Calculated properties

Crystal  Space group  Case  Theory  Remark  Result  measured
ZrNi2In3  P6/mmm  -  HSE06  -  calculated band gap 0.00 eV  -
beta-oxalic acid (C2H2O4)  -  at 1 GPa  DD-PBE0  -  calculated band gap 7.25 eV  -
Tl2Se  P-3m1  -  vdW-DF-cx  -  volume 32.2 Å³ per atom  -
Ga5In3N6As2  P3m1  -  MACE-MPA-0 (machine-learned potential)  without LO-TO splitting  top optical phonon 651 cm⁻¹  -
ordered Mg0.2Hg0.4Zn0.4S  Imm2  -  r²SCAN+D3(BJ)  -  calculated band gap 1.11 eV  -
Sn2Mo6O  P-3m1  -  PBEsol  -  volume 15.2 Å³ per atom  -
Al2NbTi3N2  P3m1  -  r²SCAN  -  density of states within about 0.2 eV of the Fermi level 0.443 states/eV per atom  -
PbZnAg2O4  I-4  -  HSE06  -  calculated band gap 0.33 eV  -
RuSr2H6  Fm-3m  +3% biaxial strain in the (001) plane  DD-r²SCANH  -  calculated band gap 4.61 eV  -
ordered Zr3.5Ti0.5CN  Imm2  -  r²SCAN  -  mean distance from Ti to its 3 nearest neighbours 2.150 Å  -
Sr3PBr3  Pm-3m  -  r²SCAN  -  volume 34.0 Å³ per atom  -
white tin (Sn)  -  +1% uniaxial strain along [100]  r²SCAN  -  lattice constant c 3.199 Å; density 7.129 g/cm³; mean distance to the nearest neighbour 3.048 Å; shortest distance from Sn to its first shell of neighbours 3.048 Å; longest distance from Sn to its first shell of neighbours 3.199 Å; mean transverse strain -0.351 %  unstrained Sn (white, I41/amd): density = 7.304 g/cm³ (293.15 K); unstrained Sn (β (white tin), body-centred tetragonal, I41/amd): a = 5.831, c = 3.181 Å
HfTiGaC  P-3m1  -  PBEsol  -  elastic constant C33 266.9 GPa; elastic constant C44 104.7 GPa; Poisson's ratio (Hill average) 0.200; longitudinal speed of sound in a polycrystal 5.822 km/s; transverse speed of sound in a polycrystal 3.567 km/s; elastic Debye temperature 478.7 K  -
ordered PtSe1.2Te0.8  P3m1  +2.25% uniaxial strain along [11-20]  HSEsol  -  density of states within about 0.4 eV of the Fermi level 0.255 states/eV per atom  -
ZnAg2SiS2Se2  Fmm2  -  r²SCAN  -  hole mass (harmonic mean over directions) 0.720 m_e; highest zone-centre vibration of the computed cell 468.0 cm⁻¹  -
delafossite InCuO2  R-3m  +0.75% uniaxial strain along [11-20]  HISS  -  calculated smallest direct gap 3.676 eV; energy relative to the unstrained cell 0.390 meV/atom; uniaxial stress, positive in tension 1.222 GPa  -
ZrWS2Te2  P3m1  -  r²SCAN+rVV10  -  volume 23.9 Å³ per atom  -
CuPt2Co  P4/mmm  -  PBEsol  without LO-TO splitting  top optical phonon 259 cm⁻¹  -
HfNb2C2N  P3m1  -  PBEsol  -  elastic constant C33 508.7 GPa; elastic constant C44 224.7 GPa; Drude plasma energy (mean over directions) 5.881 eV; Drude plasma energy (in the basal plane) 6.199 eV; Drude plasma energy (along c) 5.186 eV; resistivity times mean free path, ρλ (mean over directions) 10.30 10⁻¹⁶ Ω m²  -
SnSe2  Pa-3  -  MACE-MPA-0 (machine-learned potential)  without LO-TO splitting  top optical phonon 237 cm⁻¹  -
CuPd  P3m1  -  r²SCAN  -  volume 13.4 Å³ per atom  CuPd (Pm-3m): volume = 13.34 Å³/atom (diffraction)
Ag2GaInS4  I-4  -  PBEsol  -  volume 22.4 Å³ per atom  -
AlMnRh2  P4/mmm  -  HSE06  without LO-TO splitting  top optical phonon 295 cm⁻¹  -
AlNiRh2  P4/mmm  -  HSE06  -  volume 12.6 Å³ per atom  -
TcRbF6  Fm-3m  +3% biaxial strain in the (110) plane, other dimensions held  PBEsol  without LO-TO splitting  top optical phonon 651 cm⁻¹  -
ordered ReS0.5Se0.5Te  P3m1  -  HSE06+D3(BJ)  doubtful  net moment 0.27 μB per atom  -
K2AuBr2Cl2  Cmmm  -1.5% biaxial strain in the (001) plane, other dimensions held  HSE06  -  density of states within about 0.2 eV of the Fermi level 0.399 states/eV per atom; energy relative to the unstrained cell 1.375 meV/atom; mean in-plane stress, positive in tension -0.528 GPa  -
ordered Hf0.5Ti0.5IrAgGa  P-4m2  -  SG4  -  calculated band gap 0.00 eV  -
AuLaAs  I4_1md  -  PBEsol  without LO-TO splitting  top optical phonon 216 cm⁻¹  -
La4Se3SCl4  Pm  -1.2% biaxial strain in the (001) plane  PBEsol  without LO-TO splitting  top optical phonon 248 cm⁻¹  -
ordered MgSiP1.5Sb0.5  C2  -  r²SCAN  -  energy of formation -0.39 eV per atom  -
SnHf2N  P6_3/mmc  on the lattice of Hf2GeN  r²SCAN  without LO-TO splitting  top optical phonon 580 cm⁻¹  -